Nb$_{2}$PRbSe$_{10}$ (Pc) | HSEsol | average volume per atom 27.2 Å³ per atom; vs experiment: volume = 26.83 Å³/atom (293 K, diffraction)
CdCu$_{2}$Se$_{3}$SnTe (Cm) | r2SCAN+rVV10 | average volume per atom 25.5 Å³ per atom
Bi$_{2}$GaIn (I$\bar{4}$2d) | r2SCAN+rVV10 | average volume per atom 34.5 Å³ per atom
SrCd2In (Amm2) | r2SCAN | average volume per atom 27.1 Å³ per atom
HfO$_{2}$ (Pbcn) | r2SCAN | average volume per atom 12.2 Å³ per atom; vs experiment: HfO2 (P21/c): volume = 11.53 Å³/atom (diffraction)
NiO$_{6}$SeZn$_{2}$ (R3) | r2SCAN+U | average volume per atom 9.8 Å³ per atom
TmMn2O6 (P-31m) | r2SCAN | average volume per atom 10.9 Å³ per atom
CsCl-type PbSe | r2SCAN+rVV10 | average volume per atom 26.1 Å³ per atom; vs experiment: PbSe (Fm-3m): volume = 28.45 Å³/atom (120 K, diffraction)
Ir$_{3}$La (R$\bar{3}$m) | optB86b-vdW | average volume per atom 18.5 Å³ per atom
C$_{4}$NbZr$_{3}$ (R$\bar{3}$m) | r2SCAN | average volume per atom 12.6 Å³ per atom
BaCa2O3 (P-3m1) | r2SCAN | average volume per atom 16.0 Å³ per atom
Ge$_{2}$S$_{3}$ (C2/m) | r2SCAN+rVV10 | average volume per atom 25.9 Å³ per atom
GaHoPt (Pnma) | r2SCAN | average volume per atom 19.1 Å³ per atom
S$_{3}$Tm$_{2}$ (Pnma) | r2SCAN+rVV10 | average volume per atom 20.3 Å³ per atom; vs experiment: S3Tm2 (R-3c): volume = 24.11 Å³/atom (diffraction)
Y4Cu2AuSb8 (P-4m2) | r2SCAN+rVV10 | average volume per atom 24.2 Å³ per atom
Ti2Co3Sn2 (R3m) | r2SCAN | average volume per atom 15.2 Å³ per atom